Computed values

r2SCAN+SOC gives the (110) surface of La5P4S [I4/mmm] (11.9 Å film) (remark: doubtful: it includes the strain energy of another functional's geometry) a surface energy γ of 0.7 J/m^2.
PBEsol gives the (101) surface of CaSc4Zn5 [P4/mmm] (13.2 Å film) a DOS within ~0.2 eV of E_F of 0.999 states/eV per atom.
LDA predicts that Ti2NiO5 [Cmcm, #63] has a maximum site-projected spin moment of 1.499 Bohr magnetons.
PET-OMat-S (machine-learned potential) predicts that In3MgCaSr3 [R3m, #160] has a formation energy of -0.4 eV/atom.
r²SCAN gives a neutral hydrogen interstitial in AgPt5Si [P4/mmm, #123] (28-atom supercell, referenced to the pure elements) a formation energy E_f of 0.2 eV.
MS2 gives Sn3Sc3Si2 [P-62m, #189] a DOS within ~0.4 eV of E_F of 0.554 states/eV per atom.
r2SCAN+D4 gives Ga6Cd3Zn2LiBa3 [C2, #5] a DOS within ~0.4 eV of E_F of 0.465 states/eV per atom.
r²SCAN predicts that a neutral As-on-Al antisite (next to 1 As and 3 P) in GaAl6P4As3 [Imm2] (28-atom cell, from the pure elements) has a formation energy E_f of 3.0 eV.
HSE06 gives barium substituting for niobium in ilmenite lithium metaniobate (site fraction 1/8) a calculated electronic gap between occupied and empty levels of 2.693 eV, a net spin magnetic moment per cell of 3 Bohr magnetons and a maximum site-projected spin moment of 0.568 Bohr magnetons.
r²SCAN gives the (010) face of Sn2In3Ca3 [Cmcm, #63] (11.6-Å-thick slab) a DOS within ~0.2 eV of E_F of 0.387 states/eV per atom.
rMS-RPBEl gives a neutral Mo vacancy (site 1 of 4) in V3Mo5N8 [P2/m] (32-atom cell) a DOS within ~0.4 eV of E_F of 0.406 states/eV per atom.
SevenNet-0 (machine-learned potential) predicts that bismuth substituting for phosphorus (4-fold site) in CaBe2Ge2-type Co2ThP2 (site fraction 1/12) has a substitutional energy of 3.2 eV.
PBEsol+DMFT predicts that Rh2LaSi2 [I4/mmm, #139] has a largest long-lived d-shell local moment in the paramagnetic state of 0.054 Bohr magnetons, a maximum instantaneous local moment of a d shell of 1.191 Bohr magnetons and an effective mass enhancement of 1.043.
r²SCAN gives sulfur substituting for phosphorus in Fe2SrP4 [I4/mmm, #139] (site fraction 1/16) a substitutional energy of 0.2 eV.
LDA predicts that a neutral Cu interstitial in MgZnCo4S8 [F-43m] (28-atom cell, from the pure elements) (remark: doubtful: it includes the strain energy of another functional's geometry) has a formation energy E_f of 1.1 eV.
M06-SX gives Na substituting for Ba in Ba2BiTaO6 [R-3] (1 in 6) a calculated maximum bandgap in the neighbourhood of the Fermi energy of 3.015 eV, a calculated electronic gap between occupied and empty levels of 0.934 eV, a net spin magnetic moment per cell of 1 Bohr magnetons and a maximum site-projected spin moment of 0.193 Bohr magnetons. As measured, Ba2BiTaO6 (R-3) has a band gap of 3.2 eV (film, 40 nm, optical absorption).
HSE12 predicts that the (100) face of Hg2AgBSe4 [I-4, #82] (8.6-Å-thick slab) has an E_vac − E_VBM of 5.6 eV.
r2SCAN+SOC gives silver substituting for iridium in Ir3Mo [P6_3/mmc, #194] (site fraction 1/18) (remark: doubtful: it includes the strain energy of another functional's geometry) a substitutional energy of 2.2 eV.
WC predicts that Cu2Ge [P4/nmm, #129] has a DOS within ~0.2 eV of E_F of 0.337 states/eV per atom.
mTASK predicts that the (001) face of RhSbS [P2_13, #198] (9.0-Å-thick slab) has an E_vac − E_VBM of 4.7 eV.
HSE06 gives the (010) face of PtRuO4 [P2_1/c, #14] (4.5-Å-thick slab) (remark: doubtful: it includes the strain energy of another functional's geometry) a surface energy γ of 1.8 J/m^2.
HISS predicts that the (100) face of ZnBeGe2As4 [I-42m, #121] (11.1-Å-thick slab) has an E_vac − E_VBM of 4.7 eV.
PBEsol gives SnBa4P [P4/mmm, #123] a K_0 of 26 GPa.
PBEsol predicts that a (100)-oriented slab of Pb2Pd (thickness ≈ 14 Å, Ge substituted for the outermost Pb) has a mean nearest-neighbor separation of 2.746 Å, a thickness excluding van der Waals radii of 11.75 Å and a nearest-neighbour separation between a substitutional atom and the host film of 2.474 Å.